Simulation summary

Cs2CoF6 (Fm-3m, No. 225) was studied in DFT (r2SCAN), where its net moment equals 0.56 μB per atom.
Within r²SCAN+rVV10, C7H9N (Fdd2, No. 43) (at 1.5 GPa) is found to have a volume of 8.1 Å³ per atom. In experiments on C7H9N (Fdd2) at ambient pressure, the volume is 9.48 Å³/atom (120 K, diffraction).
VIrRhCo (Pmmm) (at 4 GPa) was studied in DFT (r2SCAN), where its longest distance from Co to its first shell of neighbours equals 2.639 Å and its change in volume equals -1.304 %.
Within LAK, AcAgSeO6 (P312, No. 149) is found to have a volume of 14.4 Å³ per atom.
Within DFT-PBEsol, a sheet of As5P (+3% biaxial strain in its plane) is found to have a lowest optical phonon at the zone centre (negative if imaginary) of 23.58 cm⁻¹.
TiSe2 (R-3m) was studied in r²SCAN+D3(BJ), where its density of states within about 0.2 eV of the Fermi level equals 0.214 states/eV per atom and its mean Fermi velocity equals 3.550 10⁵ m/s.
Sr2BiPO6 (Cmc21, No. 36) was studied in hybrid DFT (HSE06), where its energy of formation equals -2.60 eV per atom.
ZrCo2Ge3 (I4/mmm, No. 139) was studied in PET-OMat-S (machine-learned potential), where its shear modulus (Hill average) equals 63.89 GPa, its Young's modulus (Hill average) equals 165.3 GPa, its elastic constant C11 equals 202.2 GPa, its elastic constant C12 equals 78.09 GPa, its elastic constant C13 equals 99.21 GPa and its elastic constant C33 equals 255.8 GPa.
Within DFT (LDA), TiSiC2 (P63mc, No. 186) (+2.4% shear strain between [0001] and [11-20]) is found to have an energy relative to the unstrained cell of 1.173 meV/atom and a shear stress of 1.347 GPa.
In2AlGaSe6 (P1, No. 1) (+2.25% uniaxial strain along [001]) was studied in PBEsol0, where its calculated smallest direct gap equals 2.520 eV.
SrPtF6 (Fm-3m) was studied in DFT (LDA), where its calculated band gap equals 2.53 eV.
Within rVV10, CO2 (Pnma, No. 62) (at 4 GPa) is found to have a volume of 11.5 Å³ per atom. Experiment gives CO2 (Pa-3) at ambient pressure a volume of 14.82 Å³/atom (150 K, diffraction).
Within SCAN, Mg7Tl (P-6m2, No. 187) is found to have a volume of 22.1 Å³ per atom.
Within DFT-PBEsol, Ca6AlSnO2 (Fm-3m) is found to have a volume of 21.8 Å³ per atom.
Within hybrid DFT (HSE06), Bi3SbS3 (P21/m, No. 11) (-1% biaxial strain in the (100) plane) is found to have a calculated band gap of 1.04 eV.
Within rVV10, C4H12F4O2Se2Sn2 (P-1, No. 2) (at 0.5 GPa) is found to have a hole mass (harmonic mean over directions) of 2.413 m_e.